Calculated properties

We ran MACE-MPA-0 (machine-learned potential) on HfZr$_2$Ge$_2$ [P3m1, no. 156] and found that its atomic volume is 22.5 Å^3/atom.
We ran DFT-PBEsol on Ba$_2$IrZnS$_6$ [Fm-3m, no. 225] and found that its K$_0$ is 75 GPa.
When Cs3Tl2GaO6 [C2/m] (+1.5% biaxial strain in the (010) plane) is calculated with DFT-HSE06, the CBM effective mass is 0.30 m0.
We ran r2SCAN+D3(BJ) on C$_{20}$H$_{14}$N$_2$ [P-1, no. 2] (at 2 GPa) and found that its harmonic average of the effective mass of holes over crystal directions is 2.544 m0.
When Ba$_2$Al$_2$O$_5$ [P4/mmm, no. 123] (at 5 GPa) is calculated with vdW-DF2, the harmonic average of the effective mass of holes over crystal directions is 1.109 m0.
When CuO$_2$F [C222$_1$, no. 20] (-3% (001) biaxial strain) is calculated with r2SCAN+D3(BJ), the electronic DOS in a window of about ±0.2 eV centered on the Fermi energy is 0.173 states/eV per atom and the average of the two in-plane principal stresses (tension taken as positive) is -4.966 GPa.
We ran DFT-r2SCAN on LaCoAlGa [Cmc21] and found that its electronic DOS in a window of about ±0.2 eV centered on the Fermi energy is 0.537 states/eV per atom.
We ran EAM (force field) on TiCo$_2$ [I4$_1$/amd, no. 141] and found that its atomic volume is 13.1 Å^3/atom. In the lab, TiCo2 (Fd-3m) shows a volume of 12.55 Å³/atom (diffraction).